Calculated properties

formula; space group; case; method; remark; result; observed
Li4BaSb2; R-3m; -; vdW-DF-cx; -; theoretical band-gap energy 0.52 eV; -
MgHg2S3 (magnesium mercury sulfide); Cc; -; HSE06; -; theoretical band-gap energy 1.62 eV; -
intermetallic InNiSn; F-43m; -; r²SCAN; -; mean atomic volume 19.6 Å^3/atom; -
tetragonal TmAgTe2; -; -; PBEsol; -; "D(E) averaged from about 0.2 eV below to about 0.2 eV above EF 2.439 states/eV per atom; spin polarisation in the vicinity of the Fermi level -78.72 %; maximum local spin moment 1.459 Bohr magnetons"; -
KCd2InTeSe3; Cm; -; PBEsol; -; bulk modulus B0 20 GPa; -
intermetallic Ta6Cr2MoCo3; Immm; -; HSE06; -; theoretical band-gap energy 0.00 eV; -
rock-salt InP; -; under uniaxial strain of -0.75% in the [111] direction; PET-OMat-S (machine-learned potential); without LO-TO splitting; highest optical phonon frequency at Γ 135 cm-1; InP (F-43m): highest zone-centre phonon = 304 cm⁻¹ (at room temperature, by Raman scattering, on a single crystal)
beta-Si3N4; P6_3/m; [0001]–[11-20] shear strain: +2.25%; GFN1-xTB (tight binding); -; "energy relative to the unstrained structure 1.281 meV/atom; shear stress 1.608 GPa"; -
Sr3Li2Mg2P4 (strontium lithium magnesium phosphide); P-3m1; -; r2SCAN+SOC; -; theoretical band-gap energy 1.55 eV; -
Sn3Si7; I-4m2; at 1 GPa; HSE06; -; mean atomic volume 23.6 Å^3/atom; -
intermetallic LaAuIn5; P4/mmm; -; PBEsol; -; bulk modulus B0 65 GPa; -
Sr2Au2BiSb (strontium gold bismuth antimonide); P-4m2; -; MACE-MPA-0 (machine-learned potential); -; "highest Gamma-point phonon wavenumber of the calculated cell 129.4 cm-1; mixing enthalpy with respect to F-43m SrAuBi and F-43m SrAuSb 0.576 meV/atom"; -
Ag2Zn2TeO6; C2/m; at 4 GPa; MACE-MPA-0+D3(BJ) (machine-learned potential); -; mean atomic volume 13.1 Å^3/atom; -
As3PO4F4; P1; -; r2SCAN+D3(BJ); -; mean atomic volume 16.1 Å^3/atom; -
Zr2Mg; I4/mmm; on the lattice of Zr2Cd; r²SCAN; -; "D(E) averaged from about 0.2 eV below to about 0.2 eV above EF 0.911 states/eV per atom; Fermi velocity averaged over the Fermi surface 3.107 10⁵ m/s; orientationally averaged unscreened plasma frequency 3.726 eV; intraband plasma frequency ωp (E ∥ ab) 4.079 eV; bare c-axis plasma frequency ωp,c 2.893 eV; mean ρ0 × λ over crystal directions 14.09 10⁻¹⁶ Ω m²"; -
intermetallic YV2Ga2; I4/mmm; -; HISS; -; lowest optical-branch frequency at the BZ center (negative for an imaginary mode) 148.2 cm-1; -